Calculated properties

HfSSe (P3m1), +4.5% uniaxial strain along [0001]; DFT (LDA); lowest optical phonon at the zone centre (negative if imaginary): 106.3 cm⁻¹
Al3BiO6 (Pm); mBJ; hole mass (harmonic mean over directions): 1.329 m_e
W3VS8 (P-6m2); DFT (PBE); density of states within about 0.4 eV of the Fermi level: 0.147 states/eV per atom; spin polarisation near the Fermi level: -23.06 %; largest spin moment on one atom: 0.900 μB
O6Sb2W (Aea2), ε_biax = +1% in the (010) plane; DFT (PBEsol); hole mass (harmonic mean over directions): 1.883 m_e; energy relative to the unstrained cell: 0.790 meV/atom; mean in-plane stress, positive in tension: 0.971 GPa
Na4FeO3 (Cc), no spin; hybrid DFT (HSE06); calculated smallest direct gap: 2.359 eV
As2O6Sr (P-31m); DFT (PBE); volume: 13 Å³ per atom
CuF (P63mc); PET-OMAD-S (machine-learned potential) (remark: without LO-TO splitting); top optical phonon: 429 cm⁻¹
ClNV (Cmmm), at a pressure of 4 GPa; r2SCAN+D3(BJ)-ATM; net moment: 0.2 μB per atom
NbO (Pm-3m); r2SCAN+rVV10; volume: 12 Å³ per atom [expt.: volume = 12.44 Å³/atom (diffraction)]
cubic perovskite O3PbTi; DFT (r2SCAN); energy of formation: -2.6 eV per atom [expt.: O3PbTi (distorted CaTiO3 type, P4mm): formation enthalpy = -286.5 kcal/mol (298 K)]
BiLuPt (P4/nmm); optB86b-vdW (remark: doubtful); density of states within about 0.4 eV of the Fermi level: 0.389 states/eV per atom
B2 NiZn; DFT (PBE); density of states within about 0.2 eV of the Fermi level: 0.603 states/eV per atom; mean Fermi velocity: 4.703 10⁵ m/s
Hg2S3SeZn2 (P3m1); DFT (PBEsol); hole mass (harmonic mean over directions): 0.172 m_e
MoO9W2 (Cmmm); PET-MAD-S 1.6 (machine-learned potential); bulk modulus: 167 GPa
Au2LaSi2 (I4/mmm), ε_biax = -0.5% in the (001) plane; DFT (r2SCAN); lattice constant a: 4.348 Å; lattice constant c: 10.29 Å; density: 10.05 g/cm³; mean distance to the nearest neighbour: 2.636 Å; shortest distance from Au to its first shell of neighbours: 2.581 Å; longest distance from Au to its first shell of neighbours: 2.581 Å [expt.: unstrained Au2LaSi2 (I4/mmm): a = 4.337, c = 10.18 Å (diffraction)]
B2Te5 (I4/m); PBE0; calculated smallest direct gap: 2.055 eV
In4TeSe2S (P3m1), -3.6% uniaxial strain along [1-100], other dimensions held; PBE+D3(BJ); energy relative to the unstrained cell: 7.831 meV/atom; uniaxial stress, positive in tension: -2.373 GPa
AlB5P6 (P-62m); PET-OMAD-S (machine-learned potential) (remark: doubtful: it includes the strain energy of another functional's geometry); energy of formation: 0.1 eV per atom
MoTe4W (P-6m2), ε_biax = +1% in the (0001) plane; rev-vdW-DF2 (remark: without LO-TO splitting); top optical phonon: 281 cm⁻¹
Ba3HfO9Ti2 (Pmm2); DFT (r2SCAN) (remark: doubtful); hole mass (harmonic mean over directions): 1.301 m_e
β′-NbRu, [110]–[001] shear strain: +3.6%; DFT (PBEsol); density of states within about 0.2 eV of the Fermi level: 1.135 states/eV per atom; mean Fermi velocity: 4.685 10⁵ m/s; energy relative to the unstrained cell: 3.405 meV/atom; shear stress: 2.020 GPa
baddeleyite-type HfO2, ε_biax = -0.5% in the (100) plane; MACE-MPA-0 (machine-learned potential); volume: 12 Å³ per atom [expt.: unstrained HfO2 (P21/c): volume = 11.53 Å³/atom (diffraction)]
HfZrN2 (P-6m2); LAK (remark: doubtful); mean Fermi velocity: 4.628 10⁵ m/s
NdMn2Fe2Zn2 (Pmn21); DFT (PBE); volume: 16 Å³ per atom
6H-BaO3Ti, +2% strain applied along the [1-100] axis; rigid-ion Morse (force field); energy relative to the unstrained cell: 3.124 meV/atom; uniaxial stress, positive in tension: 3.675 GPa
CdCePd (P-62m); LDA (VWN); net moment: 0.2 μB per atom
Mg2CdZnO4 (P4mm); AM05; hole mass (harmonic mean over directions): 0.724 m_e
NiFe (I41/amd); DFT (PBEsol); lattice constant a: 3.502 Å; lattice constant c: 7.059 Å; density: 8.787 g/cm³; mean distance to the nearest neighbour: 2.476 Å [expt.: NiFe (tetrataenite, P4/mmm): density = 8.28 g/cm³]
CrMo2N6Ta3 (C2/m); DFT (PBE); density of states within about 0.4 eV of the Fermi level: 0.389 states/eV per atom
TaVMoO8 (P1), P1 order with 100% unlike pairs; DFT (PBEsol); calculated band gap: 1.0 eV
SSeZn2 (P-4m2), +2.4% biaxial (110) strain at constant perpendicular cell length; PET-OMat-S+D3(BJ) (machine-learned potential); energy relative to the unstrained cell: 10.65 meV/atom; mean in-plane stress, positive in tension: 3.214 GPa
Mo3Te8W (Pmm2), ε_biax = -1% in the (010) plane; r2SCAN+rVV10; volume: 25 Å³ per atom